DFT results

Within HSE06+D3, hexagonal BI3 (P6_3/m) (at a pressure of 4 GPa) is found to have a cell volume per atom of 30.6 Å3/atom. When BI3 (P63/m) at ambient pressure is measured, the volume is 38.48 Å³/atom (diffraction). Within DFT (r2SCAN), 9R perovskite BaSiO3 (-0.75% (0001) biaxial strain) is found to have a cell volume per atom of 11.7 Å3/atom. trigonal MgBeSe2 (P3m1) was studied in DFT (LDA), where its cell volume per atom equals 20.7 Å3/atom. Within r²SCAN+rVV10+SOC, trigonal Hg3Zn5S6Te2 (P3m1) is found to have a cell volume per atom of 23.6 Å3/atom. Within MACE-MPA-0+D3(BJ) (machine-learned potential), Hf2ZrSnS8 (P1) (at 1.5 GPa) is found to have a cell volume per atom of 21.2 Å3/atom. Within rVV10, CGa4Cl6O (R3m) is found to have a cell volume per atom of 25.4 Å3/atom. cubic NiAlPb (F-43m) was studied in DFT (LDA), where its cell volume per atom equals 17.6 Å3/atom. Within SevenNet-0 (machine-learned potential), trigonal MgCd2HgTe4 (P3m1) (P3m1 chemical order, 20% hetero-pairs) is found to have a cell volume per atom of 36.0 Å3/atom. tetragonal Mg3TiRh4 (P4/mmm) (+2.4% axial strain in the [001] direction) was studied in r²SCAN-L, where its cell volume per atom equals 14.9 Å3/atom. Within DFT (PBEsol), tetragonal LiAlSe2 (I-42d) (-1.6% axial strain in the [100] direction) is found to have a cell volume per atom of 23.0 Å3/atom. Co6Sn5Al (Cmmm) (spins ferromagnetic) was studied in DFT (r2SCAN), where its cell volume per atom equals 14.6 Å3/atom. tetragonal Bi3O4I (P4/mmm) was studied in DFT (r2SCAN), where its cell volume per atom equals 19.3 Å3/atom. cubic Cs2HgF6 (Fm-3m) was studied in MS0, where its cell volume per atom equals 21.4 Å3/atom. Within DFT (PBEsol), orthorhombic Pb2Hg3S2Te3 (Imm2) (at a pressure of 6 GPa) is found to have a cell volume per atom of 24.4 Å3/atom. rhombohedral Mg3Hg2Se5 (R3m) was studied in DFT (PBEsol), where its cell volume per atom equals 27.3 Å3/atom. monoclinic SnSe2 (C2/c) was studied in DFT (PBEsol), where its cell volume per atom equals 31.4 Å3/atom. In experiments on SnSe2 (P-3m1), the volume is 25.74 Å³/atom (diffraction). Within MACE-MPA-0 (machine-learned potential), In4GaN5 (I4/m) (-0.8% uniaxial strain along [100]) is found to have a cell volume per atom of 12.3 Å3/atom. monoclinic In3GaTeSe2S (Cm) (Cm chemical order, 50% hetero-pairs) was studied in r²SCAN+D3(BJ), where its cell volume per atom equals 29.2 Å3/atom. Within hybrid DFT (HSE06), orthorhombic K4Cu2AsSb (Amm2) (-1% axial strain in the [100] direction) is found to have a cell volume per atom of 30.8 Å3/atom. Within SevenNet-0 (machine-learned potential), rhombohedral Hf5C4Se (R-3m) is found to have a cell volume per atom of 13.8 Å3/atom. trigonal SrNi2O6 (P-31m) was studied in DFT (r2SCAN), where its cell volume per atom equals 12.2 Å3/atom. RaPtCl6 (R-3m) (-0.75% biaxial strain in the (0001) plane) was studied in SG4, where its cell volume per atom equals 26.1 Å3/atom. Within DFT (PBEsol), scheelite-type SmAsO4 (+0.8% (001) biaxial strain) is found to have a cell volume per atom of 12.3 Å3/atom. tetragonal Bi3O4Br (P4/mmm) was studied in LAK, where its cell volume per atom equals 19.0 Å3/atom. Experiment gives Bi3O4Br (Pnna) a volume of 19.23 Å³/atom (diffraction). Within MACE-MPA-0+D3(BJ) (machine-learned potential), monoclinic NbOBr2I (C2) is found to have a cell volume per atom of 27.7 Å3/atom. Within SCAN, tetragonal Na2ZnSnS4 (I-42m) is found to have a cell volume per atom of 24.6 Å3/atom. Within PET-OMat-S (machine-learned potential), orthorhombic Zr2N2Te (Immm) is found to have a cell volume per atom of 19.8 Å3/atom. Pt4AuCu5 (P4/mmm) was studied in PET-OMat-S (machine-learned potential), where its cell volume per atom equals 14.0 Å3/atom. Within DFT (r2SCAN), Ga7AlN8 (Cm) (at 8 GPa) is found to have a cell volume per atom of 10.9 Å3/atom. orthorhombic BaAgGa2 (Cmcm) was studied in DFT (PBEsol), where its cell volume per atom equals 24.2 Å3/atom. C2H10N2O5 (P21212) (+2.4% biaxial strain in the (100) plane) was studied in rVV10, where its cell volume per atom equals 8.3 Å3/atom. In experiments on unstrained C2H10N2O5 (P21212), the volume is 8.26 Å³/atom (diffraction). Within PET-OMat-S (machine-learned potential), monoclinic ZrTi2NiSi4 (Pm) (-1.2% (001) biaxial strain) is found to have a cell volume per atom of 15.6 Å3/atom.